Computed values

Calculations on ordered Ta1.5Nb0.5O5 [Pmm2, #25] (uniaxial strain ∥ [001]: +1.5%) with r2SCAN yield an a-axis lattice constant of 3.823 angstrom, a lattice constant b of 7.283 angstrom, a lattice constant c of 6.295 angstrom, a ρ of 7.538 g/cm3, an average nearest-neighbor distance of 1.929 angstrom and a shortest Ta–X distance (X in the first shell) of 1.920 angstrom.
Calculations on CuZnFe4O8 [R3m, #160] with PBE+U yield an a-axis lattice constant of 6.033 angstrom and a lattice constant c of 14.63 angstrom.
With PBE+U, we obtain for MgGd2TiO6 [P21/c, #14] an a-axis lattice constant of 5.397 angstrom, a lattice constant b of 5.662 angstrom, a lattice constant c of 9.438 angstrom and a conventional unit cell angle β of 124.7 degrees.
With r2SCAN, we obtain for ordered Hf0.25Zr0.75O2 [Pmm2, #25] ((100) biaxial strain, ε = +2.4%) an a-axis lattice constant of 3.529 angstrom, a lattice constant b of 7.356 angstrom, a lattice constant c of 5.337 angstrom, a ρ of 6.954 g/cm3, an average nearest-neighbor distance of 2.058 angstrom and a shortest Hf–X distance (X in the first shell) of 2.036 angstrom.
Calculations on LiDyPd4 [F-43m, #216] with PBEsol yield an a-axis lattice constant of 7.443 angstrom, a ρ of 9.587 g/cm3, an average nearest-neighbor distance of 2.778 angstrom, a shortest Pd–X distance (X in the first shell) of 2.625 angstrom and a longest Pd–neighbour distance in the first coordination sphere of 2.638 angstrom.
Calculations on BiVO4 [Pbcn] with PBE yield an a-axis lattice constant of 5.078 angstrom, a lattice constant b of 12.09 angstrom, a lattice constant c of 5.389 angstrom, a ρ of 6.506 g/cm3 and an average nearest-neighbor distance of 1.832 angstrom. Experimentally, BiVO4 (Pbcn) has a = 5.05, b = 12.011, c = 5.319 Å (diffraction, on the paper's own axes) and a density of 6.57 g/cm³ (pucherite, calculated from X-ray cell).
Calculations on Nb2WCN2 [P3m1, #156] with PBEsol yield an a-axis lattice constant of 2.924 angstrom, a lattice constant c of 8.567 angstrom, a ρ of 10.73 g/cm3 and an average nearest-neighbor distance of 2.189 angstrom.
With PBEsol, we obtain for YScSi2O7 [C2, #5] ((100) biaxial strain, ε = +0.8%) an a-axis lattice constant of 6.658 angstrom, a lattice constant b of 8.739 angstrom, a lattice constant c of 4.741 angstrom, a ρ of 3.718 g/cm3, an average nearest-neighbor distance of 1.740 angstrom and a shortest Si–X distance (X in the first shell) of 1.642 angstrom.
With r²SCAN+D3(BJ), we obtain for GaB3N4 [C2/m] an a-axis lattice constant of 27.28 angstrom, a lattice constant b of 2.616 angstrom, a lattice constant c of 4.476 angstrom, a ρ of 3.298 g/cm3, an average nearest-neighbor distance of 1.507 angstrom and a conventional unit cell angle β of 94.22 degrees.
Calculations on ordered Zr0.25Ti0.75Si [P21/m, #11] with r2SCAN yield an a-axis lattice constant of 6.649 angstrom, a lattice constant b of 3.676 angstrom, a lattice constant c of 10.17 angstrom, a ρ of 4.637 g/cm3, an average nearest-neighbor distance of 2.503 angstrom and a conventional unit cell angle β of 90.65 degrees.
Calculations on Hg6ZnSeTe6 [R3m] (+1% biaxial strain in the (0001) plane) with PBE yield an a-axis lattice constant of 4.673 angstrom, a lattice constant c of 78.76 angstrom, a ρ of 7.068 g/cm3, an average nearest-neighbor distance of 2.811 angstrom, a shortest Te–X distance (X in the first shell) of 2.682 angstrom and a longest Te–neighbour distance in the first coordination sphere of 2.889 angstrom.
With PBE+U, we obtain for Cs4NiO3 [P-1] an a-axis lattice constant of 7.129 angstrom, a lattice constant b of 7.159 angstrom and a lattice constant c of 9.914 angstrom.
Calculations on ordered Mg0.5Cd0.5SnO2 [P4mm, #99] with rev-vdW-DF2 yield an a-axis lattice constant of 3.916 angstrom, a lattice constant c of 9.214 angstrom, a ρ of 5.148 g/cm3 and an average nearest-neighbor distance of 2.145 angstrom.
With PBEsol, we obtain for ordered Sr0.5Ca0.5NbO3 [P4/mmm, #123] an a-axis lattice constant of 3.997 angstrom, a lattice constant c of 7.993 angstrom, a ρ of 5.324 g/cm3 and an average nearest-neighbor distance of 2.158 angstrom.
Calculations on Be2Gd2O5 [C2/c, #15] with PBE+U yield an a-axis lattice constant of 7.562 angstrom, a lattice constant b of 7.156 angstrom, a lattice constant c of 7.185 angstrom and a conventional unit cell angle β of 91.30 degrees.
Calculations on Ti2Ta2Co5Ni [P4mm] (-1% uniaxial strain along [001]) with PBEsol yield an a-axis lattice constant of 3.021 angstrom, a lattice constant c of 13.85 angstrom, a ρ of 10.65 g/cm3, an average nearest-neighbor distance of 2.522 angstrom, a shortest Ni–X distance (X in the first shell) of 2.468 angstrom and a longest Ni–neighbour distance in the first coordination sphere of 2.527 angstrom.
Calculations on Ti3Ta2 [P3m1, #156] with PBEsol yield an a-axis lattice constant of 2.885 angstrom, a lattice constant c of 23.89 angstrom, a ρ of 9.751 g/cm3 and an average nearest-neighbor distance of 2.862 angstrom.
With r²SCAN+rVV10, we obtain for GeBi3SbTe7 [P3m1, #156] ((0001) biaxial strain, ε = -1.2%) an a-axis lattice constant of 4.287 angstrom, a lattice constant c of 24.71 angstrom, a ρ of 7.240 g/cm3, an average nearest-neighbor distance of 3.037 angstrom, a shortest Te–X distance (X in the first shell) of 2.981 angstrom and a longest Te–neighbour distance in the first coordination sphere of 3.256 angstrom.
With PBEsol, we obtain for Rb3Y2P3 [R-3m, #166] an a-axis lattice constant of 8.806 angstrom, a lattice constant c of 14.87 angstrom, a ρ of 2.629 g/cm3 and an average nearest-neighbor distance of 2.970 angstrom.
With PBEsol, we obtain for SiC [P63mc, #186] an a-axis lattice constant of 3.078 angstrom, a lattice constant c of 40.28 angstrom, a ρ of 3.223 g/cm3 and an average nearest-neighbor distance of 1.885 angstrom. Experiment gives SiC (phase not stated) a density of 3160 kg/m³ (293 K, high purity).
With PBEsol, we obtain for Ti2WAl5 [Pmm2, #25] ((001) biaxial strain, ε = -1%) an a-axis lattice constant of 3.795 angstrom, a lattice constant b of 4.009 angstrom, a lattice constant c of 8.008 angstrom, a ρ of 5.649 g/cm3, an average nearest-neighbor distance of 2.699 angstrom and a shortest Al–X distance (X in the first shell) of 2.665 angstrom.
With PBE, we obtain for ordered RuGe0.75Si0.25 [R3, #146] ((0001) biaxial strain, ε = -0.5%) an a-axis lattice constant of 6.864 angstrom, a lattice constant c of 8.355 angstrom, a ρ of 9.502 g/cm3, an average nearest-neighbor distance of 2.443 angstrom, a shortest Si–X distance (X in the first shell) of 2.425 angstrom and a longest Si–neighbour distance in the first coordination sphere of 2.443 angstrom.
Calculations on HfWO4 [Pc, #7] with PBEsol yield an a-axis lattice constant of 5.013 angstrom, a lattice constant b of 5.014 angstrom, a lattice constant c of 5.298 angstrom, a ρ of 10.89 g/cm3, an average nearest-neighbor distance of 2.038 angstrom and a conventional unit cell angle β of 102.5 degrees.
With PBEsol, we obtain for LiVF3 [R-3, #148] ((0001) biaxial strain, ε = -3%) an a-axis lattice constant of 4.677 angstrom, a lattice constant c of 15.43 angstrom, a ρ of 3.916 g/cm3, an average nearest-neighbor distance of 1.917 angstrom, a shortest Li–X distance (X in the first shell) of 1.885 angstrom and a longest Li–neighbour distance in the first coordination sphere of 2.086 angstrom.
With PBE+U, we obtain for Cd2CoWO6 [P21/c, #14] an a-axis lattice constant of 5.436 angstrom, a lattice constant b of 5.568 angstrom, a lattice constant c of 9.594 angstrom and a conventional unit cell angle β of 124.3 degrees.
Calculations on InAlAsSb [R3m] with PBE yield an a-axis lattice constant of 4.357 angstrom, a lattice constant c of 21.57 angstrom, a ρ of 4.756 g/cm3 and an average nearest-neighbor distance of 2.641 angstrom.
Calculations on TiVO4 [Pmmm, #47] ((001) biaxial strain, ε = -1.5%) with PBE yield an a-axis lattice constant of 2.866 angstrom, a lattice constant b of 6.436 angstrom, a lattice constant c of 6.579 angstrom, a ρ of 4.455 g/cm3, an average nearest-neighbor distance of 1.925 angstrom and a shortest Ti–X distance (X in the first shell) of 1.912 angstrom.
Calculations on GeSi2O6 [C222, #21] (uniaxial strain ∥ [010]: +1%) with PBE yield an a-axis lattice constant of 5.162 angstrom, a lattice constant b of 9.195 angstrom, a lattice constant c of 5.668 angstrom, a ρ of 2.775 g/cm3, an average nearest-neighbor distance of 1.638 angstrom and a shortest Ge–X distance (X in the first shell) of 1.745 angstrom.
With PBE, we obtain for ordered Hf0.75Zr0.25S2 [P-4m2, #115] an a-axis lattice constant of 4.384 angstrom, a lattice constant c of 12.82 angstrom, a ρ of 5.952 g/cm3 and an average nearest-neighbor distance of 2.535 angstrom.
Calculations on BiSbSe3 [Cm] with PBE+D3(BJ) yield an a-axis lattice constant of 14.61 angstrom, a lattice constant b of 4.003 angstrom, a lattice constant c of 9.167 angstrom, a ρ of 7.050 g/cm3, an average nearest-neighbor distance of 2.721 angstrom and a conventional unit cell angle β of 93.88 degrees.
Calculations on NaLiSbNbO6 [R3, #146] with PBE yield an a-axis lattice constant of 5.372 angstrom, a lattice constant c of 13.79 angstrom, a ρ of 4.922 g/cm3 and an average nearest-neighbor distance of 2.014 angstrom.
Calculations on ordered PbTe0.5S0.5 [R-3m, #166] with PBEsol yield an a-axis lattice constant of 4.355 angstrom, a lattice constant c of 21.30 angstrom, a ρ of 8.173 g/cm3, an average nearest-neighbor distance of 3.028 angstrom, a shortest Pb–X distance (X in the first shell) of 2.974 angstrom and a longest Pb–neighbour distance in the first coordination sphere of 3.189 angstrom.